Within r2SCAN meta-GGA, Zn<sub>2</sub>MgS<sub>3</sub> in P3m1, trigonal is found to have a heat of formation of -1.21 eV per atom.
Within PBE+D3(BJ), Pt<sub>2</sub>NbS<sub>2</sub>Te<sub>4</sub> in P3m1, trigonal ((0001)-plane biaxial strain: +2%) is found to have an a-axis lattice constant of 3.871 Å, a c of 15.82 Å, a mass density of 8.551 g/cm^3, an average nearest-neighbor distance of 2.620 Å, a shortest S–neighbor distance in the first coordination shell of 2.509 Å and a longest center-to-vertex distance in the S coordination polyhedron of 2.546 Å.
Within LAK, ZrTiMoN3 in P3m1 is found to have a density of electronic states g(E) within roughly 0.2 eV on either side of the Fermi level of 0.463 states/eV per atom.
Within rVV10, InGa3Te4 in P3m1 (+0.75% uniaxial strain along [1-100]) is found to have a strain energy E<sub>s</sub> of 0.290 meV/atom and a uniaxial stress (tension positive) of 0.382 GPa.
W<sub>4</sub>S<sub>3</sub>Se<sub>5</sub> in P3m1, trigonal (ordered, space group P3m1, 25% unlike pairs) was studied in PBE+D3(BJ), where its calculated minimum direct band gap equals 0.785 eV.
In<sub>2</sub>TeSe in Cm, monoclinic (applied [001]–[010] shear of +3.38%) was studied in r2SCAN+D3(BJ), where its average nearest-neighbor distance equals 2.697 Å, its shortest In–neighbor distance in the first coordination shell equals 2.651 Å and its longest center-to-vertex distance in the In coordination polyhedron equals 2.840 Å.
AlInSc<sub>2</sub>O<sub>6</sub> in R3, rhombohedral was studied in GGA-PBE, where its average volume per atom equals 11.4 Å³ per atom.
ZrHf<sub>2</sub>CN<sub>2</sub> in Imm2, orthorhombic was studied in GGA-PBEsol, where its density of electronic states g(E) within roughly 0.2 eV on either side of the Fermi level equals 0.263 states/eV per atom.
Within r2SCAN meta-GGA, AuAgF<sub>4</sub> in I4/mcm, tetragonal (+2% biaxial strain parallel to (001), zero out-of-plane strain) is found to have an average nearest-neighbor distance of 2.057 Å, a shortest Ag–neighbor distance in the first coordination shell of 2.528 Å and a longest center-to-vertex distance in the Ag coordination polyhedron of 2.528 Å.
FeLaO<sub>3</sub> in R-3c, rhombohedral (spin-paired calculation) was studied in DFT-LDA, where its density of electronic states g(E) within roughly 0.2 eV on either side of the Fermi level equals 1.171 states/eV per atom.
Within SevenNet-0 (machine-learned potential), TiHf<sub>2</sub>CN<sub>2</sub> in Imm2, orthorhombic ((001)-plane biaxial strain: +2.25%) is found to have a strain energy E<sub>s</sub> of 15.47 meV/atom and a mean biaxial stress (tension positive) of 9.569 GPa.
MoRuNi2 in Pmmm was studied in revTPSS, where its density of electronic states g(E) within roughly 0.4 eV on either side of the Fermi level equals 1.200 states/eV per atom.
Within GGA-PBEsol, Ga<sub>3</sub>PAs<sub>2</sub> in Imm2, orthorhombic (applied [010]–[100] shear of +1.12%) is found to have an average nearest-neighbor distance of 2.388 Å, a shortest As–neighbor distance in the first coordination shell of 2.439 Å and a longest center-to-vertex distance in the As coordination polyhedron of 2.450 Å.
Within GGA-PBEsol, SnFe<sub>3</sub> in Fm-3m, cubic is found to have a density of electronic states g(E) within roughly 0.2 eV on either side of the Fermi level of 0.887 states/eV per atom, a mean magnitude of the group velocity on the Fermi surface of 3.301 10⁵ m/s, a DOS spin polarization near E<sub>F</sub> of -42.52 % and a highest spin magnetic moment among all atomic sites of 2.625 Bohr magnetons. Measurements on SnFe3 (P63/mmc) find an ordered moment of 2.2 μB (for Fe, saturation magnetisation).
Within TPSS, TiZr<sub>2</sub>HfO<sub>8</sub> in C222, orthorhombic is found to have a calculated band gap of 3.14 eV.
Within GGA-PBEsol, alpha-Li<sub>3</sub>N (uniaxial [0001] strain of -0.5%) is found to have a strain energy E<sub>s</sub> of 0.204 meV/atom and a uniaxial stress (tension positive) of -0.753 GPa.
ScB5N6 in P-6m2 was studied in optB88-vdW, where its density of electronic states g(E) within roughly 0.4 eV on either side of the Fermi level equals 0.116 states/eV per atom.
Within MEAM (force field), Fe<sub>2</sub>Mn in Fmmm, orthorhombic (remark: without LO-TO splitting) is found to have a highest Γ-point phonon frequency of 247 cm^-1.
Pb<sub>2</sub>SO<sub>5</sub> in C2/m, monoclinic ((001)-plane biaxial strain: +2%) was studied in SCAN, where its average volume per atom equals 15.7 Å³ per atom. Experimentally, unstrained Pb2SO5 (C2/m) has a volume of 15.39 Å³/atom (diffraction).
Within r2SCAN meta-GGA, CoO in Cmc2<sub>1</sub>, orthorhombic is found to have a magnetization M of 0.00 μB/atom.
Within PBE+D4, anti-CdI2-type Ag<sub>2</sub>O (uniaxial [11-20] strain of +1%) is found to have an average volume per atom of 14.1 Å³ per atom. In experiments on unstrained Ag2O (Pn-3m), the volume is 17.98 Å³/atom (diffraction).
Within SevenNet-0 (machine-learned potential), Ta<sub>3</sub>SnCGe<sub>3</sub> in Cm, monoclinic (remark: doubtful: it relaxed to a cell whose proportions differ from the given one's by over 8%) is found to have a lowest zone-center optical phonon frequency (negative if imaginary) of 16.62 cm^-1.
InGaAl2O6 in Cm was studied in vdW-DF-cx (remark: doubtful: it includes the strain energy of another functional's geometry), where its heat of formation equals -2.42 eV per atom.
LiCuVO4 in Imma (-4.5% biaxial strain in the (010) plane) was studied in GGA-PBEsol, where its a-axis lattice constant equals 5.384 Å, its lattice parameter b equals 5.939 Å, its c equals 8.318 Å, its mass density equals 4.631 g/cm^3, its average nearest-neighbor distance equals 1.790 Å and its shortest O–neighbor distance in the first coordination shell equals 1.676 Å. In the lab, LiCuVO4 (Imma) shows a = 5.648, b = 5.786, c = 8.694 Å (single crystal, 1.6 K, single-crystal neutron diffraction, on the paper's own axes).
Within GGA-PBE, Ru<sub>2</sub>TaBa<sub>3</sub>O<sub>9</sub> in P4/mmm, tetragonal (remark: not the ground state) is found to have a heat of formation of -2.20 eV per atom.
AlZr<sub>2</sub>C MAX phase (under 3 GPa) was studied in GGA-PBE, where its a-axis lattice constant equals 3.291 Å, its c equals 14.48 Å, its mass density equals 5.415 g/cm^3 and its average nearest-neighbor distance equals 2.467 Å. Experiment gives AlZr2C (P63/mmc) at ambient pressure a = 3.324, c = 14.571 Å (polycrystal, XRD) and a density of 5.3 g/cm³ (theoretical density from lattice parameters).
Within r2SCAN meta-GGA, Hf<sub>2</sub>BiKO<sub>6</sub> in Fm-3m, cubic (remark: doubtful) is found to have an average electron effective mass of 0.28 mₑ.
Within GGA-PBE, In<sub>3</sub>Ag<sub>6</sub>Au<sub>5</sub> in P3m1, trigonal is found to have a density of electronic states g(E) within roughly 0.4 eV on either side of the Fermi level of 0.262 states/eV per atom.
B<sub>2</sub>NP in P-6m2, hexagonal was studied in PBE+D3(BJ), where its average volume per atom equals 13.2 Å³ per atom.
A 2D sheet of TiSe<sub>2</sub> was studied in GGA-PBEsol (remark: without LO-TO splitting), where its highest Γ-point phonon frequency equals 310 cm^-1.
CdF<sub>2</sub> in P4<sub>2</sub>/mnm, tetragonal was studied in PBE+U, where its lowest zone-center optical phonon frequency (negative if imaginary) equals 45.64 cm^-1, its mean electronic dielectric constant ε<sub>∞</sub> equals 2.548, its n<sub>avg</sub> (long-wavelength limit, mean over directions) equals 1.596 and its birefringence n<sub>∥</sub> − n<sub>⊥</sub> relative to the optic axis equals 0.042. Experimentally, CdF2 (Fm-3m) has an electronic permittivity of 2.4 and a refractive index of 1.5726 (at 632.8 nm).
Within GGA-PBE, a 2D sheet of Mo<sub>2</sub>W<sub>2</sub>Se<sub>3</sub>STe<sub>4</sub> (biaxially strained in plane by +1.5%) is found to have a calculated band gap of 1.08 eV.